{"formula": "Mg3Cd2O5", "sg": "I4/mmm, No. 139", "case": "+2.4% (100) biaxial strain, out-of-plane dimension fixed", "xc": "DFT (PBE)", "calculated bandgap [eV]": 0.69}
{"formula": "Ta2VC2Si", "sg": "I4mm, No. 107", "xc": "PW91", "calculated bandgap [eV]": 0.00}
{"formula": "Pd (palladium)", "sg": "Fm-3m, No. 225", "case": "pressurized to 4.5 GPa", "xc": "revTPSS", "calculated bandgap [eV]": 0.00, "experiment": "Pd (Fm-3m) at ambient pressure: band gap = 0 eV (a metal, no gap)"}
{"formula": "AlBAs2", "sg": "P-4m2, No. 115", "xc": "DFT (PBEsol)", "calculated bandgap [eV]": 0.56}
{"formula": "Li2NbBiO6", "sg": "R3, No. 146", "case": "R3-ordered, unlike-pair fraction 70%", "xc": "DFT (PBEsol)", "calculated bandgap [eV]": 1.55}
{"formula": "In3GaSe3S", "sg": "P3m1", "xc": "DFT-LDA", "calculated bandgap [eV]": 0.35}
{"formula": "Ge2Ga2Te5", "sg": "P-3m1, No. 164", "case": "using the Ge2Sc2Te5 cell parameters", "xc": "rev-vdW-DF2", "calculated bandgap [eV]": 0.00}
{"formula": "Si2GeO6", "sg": "C222, No. 21", "case": "uniaxial strain ∥ [100]: +1.6%", "xc": "LAK", "calculated bandgap [eV]": 5.19}
{"formula": "SnSiO4", "sg": "Pmmm, No. 47", "xc": "DFT (PBE)", "calculated bandgap [eV]": 1.42}
{"formula": "CaSrZr2O6", "sg": "Cmmm, No. 65", "xc": "HSE06@PBE", "calculated bandgap [eV]": 5.17}
{"formula": "Hf3CN2", "sg": "Cmcm, No. 63", "xc": "r2SCAN meta-GGA", "calculated bandgap [eV]": 0.00}
{"formula": "FeCo4", "sg": "I4/mmm, No. 139", "case": "uniaxial strain ∥ [100]: -2%", "xc": "DFT-LDA", "calculated bandgap [eV]": 0.00}
{"formula": "TiSn2S5Se", "sg": "P3m1, No. 156", "xc": "PBE+D3(BJ)", "remark": "doubtful: the gap is so narrow that the bands may be crossed or inverted", "calculated bandgap [eV]": 0.06}
{"formula": "FeGaO2Br2", "case": "2D slab", "xc": "DFT (PBEsol)", "calculated bandgap [eV]": 0.42}
{"formula": "MgSn5O6", "sg": "Cm, No. 8", "xc": "DFT (PBEsol)", "calculated bandgap [eV]": 1.13}
{"formula": "InGa3N4", "sg": "Cm, No. 8", "case": "(100) biaxial strain, ε = +0.5%", "xc": "HSE06@PBE", "calculated bandgap [eV]": 1.92, "experiment": "InGa3N4 (alloy, P63mc): band gap = 2.55 eV (film, 105 nm, 295 K, optical transmission)"}